Compound  Space group  Case  Method  Remark  V/N [Å³/atom]  experiment
TaVO<sub>5</sub>  Pm  external pressure of 5 GPa  PET-OMAD-S (machine-learned potential)  -  11.7  TaVO5 (Pnma) at ambient pressure: volume 16.19 Å³/atom (diffraction)
YPb2TaO6  P4/mmm  -  GGA-PBE  -  15.0  -
Ru<sub>5</sub>Cu<sub>3</sub>  Im-3m  external pressure of 8 GPa  GGA-PBEsol  -  12.5  -
BaFCl  P4/nmm  -1.5% equibiaxial strain in (100)  GGA-PBEsol  -  22.1  unstrained BaFCl (P4/nmm): volume 23.56 Å³/atom (diffraction)
L12 NbZn3  Pm-3m  -  GGA-PBEsol  -  14.6  volume 15.22 Å³/atom (diffraction)
La<sub>2</sub>CuAl  P4/mmm  uniaxial strain ε = -0.5% along [001]  vdW-DF-cx  -  24.8  -
Cd<sub>4</sub>Be<sub>2</sub>S<sub>3</sub>Se<sub>3</sub>  P3m1  -  MACE-MPA-0 (machine-learned potential)  -  23.8  -
ordered Mg<sub>0.5</sub>Cd<sub>0.5</sub>Se  P3m1  -  SevenNet-l3i5 (machine-learned potential)  -  28.5  -
L10 NiFe  P4/mmm  -  PET-OMat-S (machine-learned potential)  -  11.2  volume 11.49 Å³/atom (diffraction)
FeCoAgPb  F-43m  external pressure of 3 GPa  CHGNet 0.3.0 (machine-learned potential)  -  16.4  -
AuO2F6  P-1  -  vdW-DF-C09  -  12.5  volume 13.06 Å³/atom (diffraction)
Fe2PtNi5  Pmm2  +2% uniaxial strain along [001]  GGA-PBEsol  -  11.3  -
CeLaZn4  Imm2  +1.5% biaxial strain in the (001) plane  MACE-MPA-0 (machine-learned potential)  -  22.2  -
Co2Pd  Cmcm  spins ferromagnetic  GGA-PBEsol  -  12.1  -
TiWO<sub>5</sub>  I4mm  -  GGA-PBE  -  17.7  -
BrF<sub>3</sub>  Cmc2<sub>1</sub>  -0.5% equibiaxial strain in (001)  vdW-DF-C09  doubtful: it relaxed to a cell whose proportions differ from the given one's by over 8%  14.7  unstrained BrF3 (Cmc21): volume 16.07 Å³/atom (diffraction)
Na<sub>3</sub>PS<sub>4</sub>  I-43m  -  r²SCAN+D3(BJ)  -  20.5  Na3PS4 (P-421c): volume 21.44 Å³/atom (300 K, diffraction)
AgS4Cl  I41/amd  -  WC  doubtful: the cell's symmetry or starting geometry may have kept it from a lower structure  24.2  -
antiperovskite Co3SnC  Pm-3m  -  GGA-PBEsol  -  11.0  -
ordered In<sub>0.25</sub>Al<sub>0.75</sub>As  R3m  +0.8% equibiaxial strain in (0001)  GGA-PBE  -  25.3  -
CSiO<sub>4</sub>  P-3m1  -  r2SCAN meta-GGA  -  13.7  -
InGaSbAs  R3m  -  GGA-PBEsol  -  28.6  -
SrCu<sub>2</sub>Ga  R-3m  uniaxial strain ε = +1% along [0001]  GGA-PBEsol  -  20.5  unstrained SrCu2Ga (R-3m): volume 20.96 Å³/atom (diffraction)
1T-SnSe<sub>2</sub>  P-3m1  uniaxial strain ε = -2.25% along [1-100]  PBE+D3(BJ)  -  25.4  unstrained SnSe2 (P-3m1): volume 25.64 Å³/atom (diffraction)